Within G0W0 with spin-orbit coupling, the cesium lanthanum cadmium telluride CsLaCdTe3 (Cmcm) is found to have a calculated electronic band gap of 2.63 eV.
Within DFT-r2SCAN, TaNi3Pt4 intermetallic (I4/mmm) is found to have a volumetric mass density of 17.06 g/cm3, a decomposition energy ΔE_d (compound minus competing phases) of 29 meV/atom, an atomization energy per atom of 5.98 eV atom⁻¹ and a Fermi-level density of states of 0.67 per eV per atom.
Within r²SCAN+U, FeTiO3 (Cc) is found to have an atomic volume of 10.5 A^3/atom. As measured, FeTiO3 (R-3) has a volume of 10.53 Å³/atom (diffraction).
BiTeO4 (Cc) was studied in r²SCAN+rVV10, where its calculated electronic band gap equals 3.05 eV.
Na12Co4GeO4(CO3)4(PO4)3 (P1) was studied in r²SCAN+U, where its calculated electronic band gap equals 1.03 eV.
Within DFT-r2SCAN, a dilute Si solute in MnCo8 (I4/mmm) is found to have a Si solution energy E_sol of -0.89 eV, an E_sol(Si) at the solubility limit of 0.62 eV and a lattice volume change per dissolved silicon atom of -3.2 Å3.
MgZn2Te2S (Imm2) was studied in r²SCAN+rVV10, where its bulk modulus K equals 54 GPa.
Within a hydrogen-like model (on r²SCAN's band mass), Al_i in δ′-strontium metasilicate (P21/c) (remark: a hydrogen-like estimate) is found to have a donor ionisation energy (E_C − E_D) of 0.07 eV.
Within DFT-r2SCAN, Cu2ZrSn intermetallic (Fm-3m) is found to have a volumetric mass density of 8.52 g/cm3, a decomposition energy ΔE_d (compound minus competing phases) of 158 meV/atom, an atomization energy per atom of 4.34 eV atom⁻¹ and a Fermi-level density of states of 0.38 per eV per atom.
Within DFT-r2SCAN, VNi15Al4 (P4/m) is found to have a total magnetic moment per atom of 0.13 μB/atom.
SrZn11 intermetallic (I41/amd) was studied in RPBE (remark: relaxed again to a volume 9% larger than its try's), where its E_ads(H) from RPBE equals 0.001 eV and its difference in adsorption energy (H minus CO) calculated with the RPBE functional equals 0.20 eV.
Sr3CrN3 (P63/m) was studied in DFT-r2SCAN, where its modulus of rigidity equals 33 GPa and its tensile modulus equals 83 GPa.
Within DFT-r2SCAN, Ca2VO4Cl (Pbcm) is found to have a volumetric mass density of 3.09 g/cm3, a decomposition energy ΔE_d (compound minus competing phases) of -15 meV/atom and an atomization energy per atom of 5.77 eV atom⁻¹. As measured, it has a density of 3.06 g/cm³ (spodiosite type, orthorhombic, directly measured density).
SrZrN2 (R-3m) (temperature: 300) was studied in Boltzmann equation in PET-MAD, on a structure that the potential relaxed and DFT didn't, where its mean lattice thermal conductivity κ_L at 300 K (BTE, machine learning potential) equals 6.66 W/(m K), its largest eigenvalue of the κ_l tensor at 300 K (MLIP + BTE) equals 6.94 W/(m K), its Boltzmann-transport lattice thermal conductivity κ_l along the poorest-conducting direction at 300 K from a machine-learned force field equals 6.09 W/(m K), its max-to-min anisotropy ratio of the phonon thermal conductivity at 300 K from BTE calculations with a machine-learned force field equals 1.14, its average isotopically pure lattice thermal conductivity at 300 K (BTE, machine-learning potential) equals 6.71 W/(m K) and its average phonon broadening relative to mode frequency at 300 K from the BTE with a machine-learning force field equals 4.44 %.
Within DFT-r2SCAN, the cesium niobium nitride CsNbN2 (Fd-3m) is found to have an atomic volume of 22.0 A^3/atom.
MgPdAl intermetallic (P63/mmc) was studied in DFT-r2SCAN, where its E_f equals -0.61 eV atom⁻¹.
Within r²SCAN+rVV10, LaSbS3 (Pnma) is found to have a modulus of rigidity of 31 GPa and a tensile modulus of 80 GPa.
the gallium aluminum arsenide GaAl2As3 (Cc) was studied in HSE06 with spin-orbit coupling where it matters, averaged at 300 K, over all directions, where its average hole effective mass (HSE06) equals 0.50 m_e.
The (100) surface plane of orthorhombic yttrium tungstate was studied in DFT-r2SCAN, where its surface energy σ equals 0.40 J m-2.
the platinum bismuth sulfide Pt3Bi2S2 (I213) was studied in DFT-r2SCAN, where its modulus of rigidity equals 13 GPa and its tensile modulus equals 36 GPa.
Within HSEsol, Mg8Cd15SnSe16S8 (P1) is found to have an E_f of -0.95 eV atom⁻¹.
Within r²SCAN+rVV10, the (110) surface plane of cesium iodide CsI2 (I4/mmm) is found to have a surface energy σ of 0.13 J m-2.
CaEu2Ga intermetallic (P4/mmm) was studied in r²SCAN+rVV10, where its volumetric mass density equals 5.11 g/cm3, its decomposition energy ΔE_d (compound minus competing phases) equals 24 meV/atom, its atomization energy per atom equals 2.81 eV atom⁻¹ and its Fermi-level density of states equals 0.59 per eV per atom.
the lutetium uranium oxide Lu2UO6 (Immm) was studied in DFT-r2SCAN, where its calculated electronic band gap equals 1.49 eV.